tetragonal Cs$_{2}$NaNbOF$_{5}$ (I4mm), vanadium substitutional on niobium, 1 out of 4 by HSE06 (remark: doubtful: the run may have ended in a false, metastable or unconverged electronic or spin state) => net spin magnetisation per cell 2 Bohr magnetons
monoclinic Al$_{7}$P$_{4}$As$_{3}$ (Cm), neutral $\mathrm{As_{Al}}$ (site 2 of 7), 42-site supercell by HSE06 => computed widest gap in the density of states around E$_{F}$ 0.893 eV, computed E$_{gap}$ (HOMO-LUMO) 0.765 eV
tetragonal FeZn$_{2}$ (I4$_{1}$/amd) by WC => magnetic moment per atom 0.74 μ_B/atom
cubic CaGeO$_{3}$ perovskite by PBEsol => B$_{0}$ 191 GPa; vs expt.: CaGeO3 (orthorhombic perovskite, Pnma): bulk modulus 194 GPa (single crystal, high-pressure single-crystal X-ray diffraction)
monoclinic Fe$_{3}$S$_{4}$ (C2/m) by TM (remark: doubtful: it includes the strain energy of another functional's geometry) => formation enthalpy -0.51 eV atom⁻¹
Au7Bi (Fm-3m), Sb substituting for Bi, 1 in 4 by OFR2 (remark: doubtful: it includes the strain energy of another functional's geometry) => ΔE$_{sub}$ -0.19 eV
monoclinic ordered GaSe$_{0.5}$S$_{0.5}$ (Pm) by rVV10 => electron band mass 0.12 m_0
hexagonal BaMo$_{6}$Te$_{6}$ (P$\bar{6}$), neutral $\mathrm{Te_{Mo}}$ (site 1 of 2), 26-atom simulation cell, with respect to the elemental phases by r2SCAN => E$_{f}$ 2.74 eV